Simulation summary

GGA-PBEsol predicts that RhSSn [No. 14] has a volume of 18.3 Å³ per atom.
GGA-PBEsol gives Li2NbO4Ta [No. 164] (2/2 superlattice) a hole mass (harmonic mean over directions) of 0.775 m_e, a shear modulus (Hill average) of 112.5 GPa, a Young's modulus (Hill average) of 276.3 GPa, a Poisson's ratio (Hill average) of 0.228, a longitudinal speed of sound in a polycrystal of 6.417 km/s and a transverse speed of sound in a polycrystal of 3.809 km/s.
MGGAC gives Ir2SiZr [No. 63] a calculated band gap of 0.00 eV.
RPA@r²SCAN gives CdPdPtSc [No. 119] an energy of formation of -0.85 eV per atom.
PBEsol+DMFT gives Ir3Ru3V2 [No. 166] (1/1 superlattice) a largest lasting moment of a d shell in the paramagnet of 0.130 μB, a largest instantaneous moment of a d shell of 1.829 μB and a mass enhancement of the quasiparticles of 1.159.
GGA-PBEsol gives Sc4AuAg2Cd [R-3m] an energy of formation of -0.45 eV per atom.
r²SCAN gives Ge4PoSTe2 [No. 42] a volume of 27.2 Å³ per atom.
HSE predicts that CsS2Sb [No. 160] has a hole mass (harmonic mean over directions) of 1.429 m_e.
GGA-PBEsol gives Al2AsBiH2Rb2 [No. 6] (1/1 superlattice) a volume of 25.6 Å³ per atom.
PET-OMat-S+D3(BJ) (machine-learned potential) predicts that CSeY2 [No. 160] has a shear modulus (Hill average) of 62.49 GPa, a Young's modulus (Hill average) of 154.7 GPa, an elastic constant C11 of 182.2 GPa, an elastic constant C12 of 55.12 GPa, an elastic constant C13 of 47.86 GPa and an elastic constant C33 of 222.0 GPa.
r²SCAN gives CdHgSe2 [No. 166] an energy of formation of -0.36 eV per atom.
GGA-PBEsol predicts that Cd2Mg2S4SeTeZn2 [No. 8] (2/2 superlattice) has an energy of formation of -0.82 eV per atom.
HISS predicts that B2 MnNi [No. 221] has a bulk modulus of 137 GPa.
PET-OMat-S (machine-learned potential) predicts that Fe2PdPtSi2 [No. 99] has a shear modulus (Hill average) of 46.49 GPa, a Young's modulus (Hill average) of 128.6 GPa, an elastic constant C11 of 231.3 GPa, an elastic constant C12 of 173.6 GPa, an elastic constant C13 of 141.9 GPa and an elastic constant C33 of 271.4 GPa.
AM05 gives RuInSn [P4/mbm] (1 + 1 superlattice) (remark: doubtful: it includes the strain energy of another functional's geometry) an energy of formation of -0.11 eV per atom.
LDA predicts that AgTa3 [No. 123] has a volume of 17.0 Å³ per atom.
SevenNet-l3i5 (machine-learned potential) gives Ag2AlGaPd4 [No. 47] (1/1 superlattice) a shear modulus (Hill average) of 33.51 GPa, a Young's modulus (Hill average) of 93.20 GPa, a Poisson's ratio (Hill average) of 0.391, a longitudinal speed of sound in a polycrystal of 4.399 km/s, a transverse speed of sound in a polycrystal of 1.863 km/s and an elastic Debye temperature of 249.5 K.
PBEsol+DMFT predicts that LuNi2Sb [No. 194] has a largest lasting moment of a d shell in the paramagnet of 0.079 μB, a largest instantaneous moment of a d shell of 0.970 μB and a mass enhancement of the quasiparticles of 1.280.
GLLB-SC gives SSeSn [No. 156] (4/4 superlattice) a mean electron mass of 0.40 electron masses.
LDA (VWN) gives FeRh3 [No. 194] a calculated band gap of 0.00 eV.
SOGGA predicts that a free-standing 2D crystal of Mn2SSe2 has a density of states within about 0.2 eV of the Fermi level of 0.458 states/eV per atom, a spin polarisation near the Fermi level of 29.96 % and a largest spin moment on one atom of 3.725 μB.
r²SCAN predicts that CdCr2Hf4Zn [No. 47] (1/1 superlattice) has a density of states within about 0.4 eV of the Fermi level of 0.940 states/eV per atom.
r²SCAN gives a sheet of SnAt2 (two layers, turned 180°, At over Sn) an ionization potential of 5.46 eV.
r²SCAN gives rock-salt MnO (remark: not the ground state) a volume of 11.0 Å³ per atom. When it is measured, the volume is 10.97 Å³/atom (diffraction).